Computed values

ScPt$_{2}$Zn(100) surface (I$\bar{4}$m2, No. 119), film 3.8 angstroms in thickness / DFT-LDA (remark: doubtful: it includes the strain energy of another functional's geometry) / surface energy γ 1.69 J m⁻²
B2 ruthenium monosilicide, substitutional copper on the ruthenium site, on 1 of 16 sublattice sites / HSE12s / DOS within ~0.4 eV of E$_{F}$ 0.159 states/eV per atom
Mn4GeS8 (F-43m), (001) surface, 9.3 Å film / DFT-LDA (remark: doubtful: it includes the strain energy of another functional's geometry) / surface energy γ 0.47 J m⁻²
Y2Ni3Cu (P63/mmc), (10-10) surface, 8.8 Å film / r2SCAN meta-GGA / surface energy γ 1.40 J m⁻²
pentamagnesium digallide (Mg$_{5}$Ga$_{2}$) (C2/c, No. 15), (001) surface plane, film 4.5 angstroms in thickness / GGA-PBEsol / surface energy γ 0.78 J m⁻²
InGaSSe (Pmn2$_{1}$, No. 31) / DFT-LDA / ΔE$_{f}$ -0.56 eV atom⁻¹
V$_{2}$Pd (Fd$\bar{3}$m, No. 227), neutral vacancy on the palladium sublattice, 24-atom host supercell / GGA-PBEsol / DOS within ~0.4 eV of E$_{F}$ 0.983 states/eV per atom
Ta$_{2}$W$_{2}$S$_{7}$Te (P1, No. 1), neutral vacancy on the sulfur sublattice (site 2 of 7), 24-atom host supercell / rVV10 (remark: doubtful: it relaxed to a cell whose proportions differ from the given one's by over 8%) / DOS within ~0.4 eV of E$_{F}$ 0.500 states/eV per atom
CsYHgSe$_{3}$(110) surface (Cmcm, No. 63), film 4.1 angstroms in thickness / HSE06 hybrid DFT / theoretical min. direct gap 2.808 eV; vs measured: bulk CsYHgSe3 (Cmcm): band gap 2.54 eV (single crystal, (001) face, single-crystal optical absorption)
LaPd4Sn6, (001) film, about 10 Å thick (on the ordered crystal's own axes), with Pb for the outermost Sn / r2SCAN meta-GGA / E$_{vac}$ − E$_{F}$ 4.10 eV
NbPt$_{12}$Zn$_{3}$ (P4/mmm, No. 123), neutral vacancy on the zinc sublattice (site 2 of 2), 32-atom host supercell / r2SCAN meta-GGA / average outward relaxation of the first-neighbor shell around the defect -0.027 angstrom / maximum displacement of a host atom from its unrelaxed position 0.055 angstrom
RbSb(010) surface (P2$_{1}$/c, No. 14), film 10.7 angstroms in thickness / HSE06 hybrid DFT / electron affinity 2.85 eV
Ti$_{2}$Ga(001) surface (Cmcm, No. 63), film 11.3 angstroms in thickness / r2SCAN+SOC / E$_{vac}$ − E$_{F}$ 4.33 eV
In$_{3}$BiSe (P2$_{1}$/m, No. 11) / r2SCAN meta-GGA / ΔE$_{f}$ -0.23 eV atom⁻¹
NbMo3S4Se4 (P-6m2), I substituting for Se (next to 3 Nb), 1 in 16 / r2SCAN+D3(BJ) / a-axis length 3.278 angstrom / unit-cell parameter c 25.37 angstrom / ⟨d$_{NN}$⟩ (dopant site, 3-fold coordination) 2.807 angstrom / lattice volume change on a per-atom basis 1.164 %
TiNi$_{2}$CuAl$_{2}$(010) surface (Amm2, No. 38), film 8.5 angstroms in thickness / MVS / DOS within ~0.2 eV of E$_{F}$ 0.613 states/eV per atom